Formula, Symmetry, System, Method, Remark, Result, experiment
2H-Si₀.₅Ge₀.₅, -, (0001)-plane biaxial strain: +1.2%, r2SCAN meta-GGA, -, strain-induced change in total energy 3.877 meV/atom; avg. in-plane stress (+ = tension) 2.513 GPa, -
ordered Cd₀.₅Hg₀.₅S, "R3m, #160", pressure: 3 GPa, DFT (PBEsol), -, lowest optical phonon frequency at Γ (imaginary shown as negative) 18.39 cm⁻¹, -
tin disulfide (SnS₂), "Fd-3m, #227", -, DFT (PBEsol), without LO-TO splitting, highest Γ-point phonon frequency 315 cm⁻¹, "SnS2 (P-3m1): highest zone-centre phonon = 339 cm⁻¹ (single crystal, room-temperature far-infrared reflectivity)"
ordered Na₁.₅Li₀.₅O, "P-4m2, #115", -, DD-PBE0, -, theoretical band gap Eg 5.3 eV, -
reidite (zirconium silicate), -, -, DFT (PBEsol), -, lowest optical phonon frequency at Γ (imaginary shown as negative) 196.8 cm⁻¹; direction-averaged optical dielectric constant 4.599; mean long-wavelength refractive index 2.144; Δn (ne − no) -0.013, "ZrSiO4 (phase not stated): electronic permittivity = 3.8 (from refractive index squared); ZrSiO4 (zircon, I41/amd): refractive index = 1.95 (average value), size of the birefringence = 0.055 (single crystal, visible)"
NaCl-type aluminum phosphide, -, -, BLYP, -, ΔEf -0.4 eV atom⁻¹, "AlP (zincblende, F-43m): formation enthalpy = -164.4 kJ/mol (298.15 K)"
Sc₂SnTe, "R3m, #160", -, PET-MAD-S 1.6 (machine-learned potential), -, lowest optical phonon frequency at Γ (imaginary shown as negative) 102.0 cm⁻¹, -
K2CdFCl3, Immm, -, HSE06 hybrid DFT, -, mean atomic volume 27 Å³/atom, -
MgZn4Se2Te3, I-4m2, -, DFT (PBEsol), -, mean atomic volume 26 Å³/atom, -
LaNi₂Ga, "R-3m, #166", -, r2SCAN-L, -, ΔEf -0.5 eV atom⁻¹, -
ScNb₂Al₄, "I4/mmm, #139", -, SevenNet-0 (machine-learned potential), -, lowest optical phonon frequency at Γ (imaginary shown as negative) 12.48 cm⁻¹, -
Rb2AgRhF6, Fm-3m, -, rev-vdW-DF2, -, mean atomic volume 16 Å³/atom, -